Simulation summary

AlInN2 (space group P3m1) by PBE+D3(BJ) => V/N 10.7 Å^3/atom
hexagonal yttrium oxide (space group P-3m1) by DFT (PBE) => V/N 13.8 Å^3/atom; vs experimental value: Y2O3 (Ia-3): volume = 14.90 Å³/atom (295 K, diffraction)
Ga3As2P (space group P3m1) by DFT (PBEsol) => V/N 21.8 Å^3/atom
AlGaSc2O6 (space group P-6m2), [1-100] axis strained uniaxially by -0.75% by DFT (PBEsol) => V/N 10.6 Å^3/atom
AgInS2 (silver indium sulfide) (space group R3m) by PET-OMat-S (machine-learned potential) => V/N 22.5 Å^3/atom; vs experimental value: AgInS2 (R-3m): volume = 19.76 Å³/atom (diffraction)
hexagonal zinc sulfide, under biaxial strain of -1.2% in the (0001) plane by DFT (PBE) => V/N 19.9 Å^3/atom; vs experimental value: unstrained ZnS (P63mc): volume = 19.81 Å³/atom (diffraction)
CrNbSi (space group P-62m) by DFT (PBE) => V/N 14.1 Å^3/atom
CO2 (carbon dioxide) (space group Ima2) by MACE-MPA-0 (machine-learned potential) => V/N 9.6 Å^3/atom; vs experimental value: CO2 (Pa-3): volume = 14.82 Å³/atom (150 K, diffraction)
CdZnSe2 (space group P-4m2) by PET-MAD-S 1.6 (machine-learned potential) => V/N 25.6 Å^3/atom
Pd3Rb2Te4 (space group Fddd) by MACE-MPA-0 (machine-learned potential) => V/N 32.0 Å^3/atom
tetradymite-type Sb2SeTe2, [0001] axis strained uniaxially by +1.2% by PET-MAD-S 1.6+D3(BJ) (machine-learned potential) => V/N 31.3 Å^3/atom; vs experimental value: unstrained Sb2SeTe2 (R-3m): volume = 30.32 Å³/atom (302 K, diffraction)
body-centered cubic magnesium by DFT (PBEsol) => V/N 22.4 Å^3/atom; vs experimental value: Mg (P63/mmc): volume = 23.79 Å³/atom (diffraction)
In5AgS8 (space group F-43m), under biaxial strain of -1% in the (001) plane by DFT (PBEsol) => V/N 22.4 Å^3/atom
GaBNP (space group P3m1), at 2 GPa by rev-vdW-DF2 => V/N 12.8 Å^3/atom
WC-type niobium nitride by DFT (PBEsol) => V/N 10.8 Å^3/atom; vs experimental value: volume = 10.44 Å³/atom (diffraction)
SnGeSi6 (space group R3m) by GFN1-xTB (tight binding) => V/N 23.2 Å^3/atom